First-principles data

| crystal | symmetry | case | theory | remark | calculated energy gap [eV] | lab value |
|---|---|---|---|---|---|---|
| MoSe2 | Pa-3 | - | AM05 | - | 0.00 | MoSe2 (2H, P63/mmc): band gap 1.08 eV (300 K, photocurrent spectroscopy) |
| MgCdO2 | R3m | - | B3LYP | - | 2.56 | - |
| BaCa4Mg | P4/mmm | - | DFT-HSE06 | doubtful: it relaxed to a cell whose proportions differ from the given one's by over 8% | 0.00 | - |
| In2Al2N3As | P-4m2 | - | mTASK | - | 0.00 | - |
| InMnGaF₆ | P312, trigonal | (0001) biaxial strain, ε = +3% | evGW0@r2SCAN | - | 6.88 | - |
| LuZnPO | R3̄m, rhombohedral | -0.8% [11̄00] uniaxial strain | DFT-HSE06 | - | 1.71 | - |
| ScInZr₂C₄ | Cmmm, orthorhombic | lattice parameters set to ScInZr₂N₄ values | HISS | - | 0.00 | - |
| ScAuS₂ | P3m1, trigonal | - | DFT-PBEsol | - | 1.12 | - |
| TaVCo₂Sb₂ | P4̄m2, tetragonal | - | TM | - | 0.00 | - |
| GaP3 | R-3m | - | DFT-HSE06 | - | 0.00 | - |
| BaSrTe2 | R3m | - | DFT-PBEsol | - | 1.55 | - |
| KTlGeCl₆ | F4̄3m, cubic | lattice parameters set to CsKGeCl₆ values | DFT-HSE06 | - | 3.61 | - |
| ZnHgSeTe | P3m1, trigonal | (001) biaxial strain, ε = -3% | B1WC | - | 0.42 | - |
| KInCl₃ | R3, rhombohedral | (0001) biaxial strain, ε = -0.5% | GW (G₀W₀@HSE06) | - | 4.50 | - |
| La₂Ge₂S | R3̄m, rhombohedral | - | DFT-r2SCAN | - | 0.00 | - |
| ZrAuZn | P6₃/mmc, hexagonal | - | DFT-r2SCAN | - | 0.00 | - |
| Ni₄Zn₃Al | I4/mmm, tetragonal | lattice parameters set to Pt₄Zn₃Al values | WC | - | 0.00 | - |
| KNaAu₂Se₂ | Amm2, orthorhombic | - | DFT-r2SCAN | - | 2.05 | - |
| HfZr₃Al₄ | Cm, monoclinic | - | optB88-vdW | - | 0.00 | - |
| rock salt gallium mononitride | Fm3̄m, cubic | - | DFT-HSE06 | - | 1.86 | GaN (2H, P63mc): band gap 3.4 eV |
| AuCuF6 | R-3 | - | r2SCAN+SOC | doubtful: the gap is so narrow that the bands may be crossed or inverted | 0.13 | - |
| TaNbPt2Au8 | C2/m | on the lattice of TaNbPt2Pd8 | DFT-HSE06 | - | 0.00 | - |
| MgCdHgSe₃ | Cm, monoclinic | - | DFT-HSE06 | - | 1.54 | - |
| NaTlSSe | I2₁2₁2₁, orthorhombic | - | DFT-HSE06 | - | 1.76 | - |
| LiYS₂ | I4₁/amd, tetragonal | (001) biaxial strain, ε = +0.8% | DFT-r2SCAN | - | 2.41 | - |
| InAlPAs | Pmm2, orthorhombic | (001) biaxial strain, ε = +2% | DFT-HSE06 | - | 1.82 | - |
| HfCoNiIn | I4̄m2, tetragonal | - | DFT-HSE06 | - | 0.00 | - |
| KAlTe2 | I4/mcm | - | GW (G₀W₀@r2SCAN) | - | 3.02 | - |
| FrNiH | Cmcm | - | optB88-vdW | - | 0.00 | - |
| HfZrSnS₆ | Cm, monoclinic | (001) biaxial strain, ε = +1% | CAM-B3LYP | - | 4.36 | - |
| SrMg2PtPb | Fmm2 | - | HSE03 | - | 0.00 | - |
| LiZrRhGe | F-43m | - | DD-RSH-CAM | - | 1.88 | - |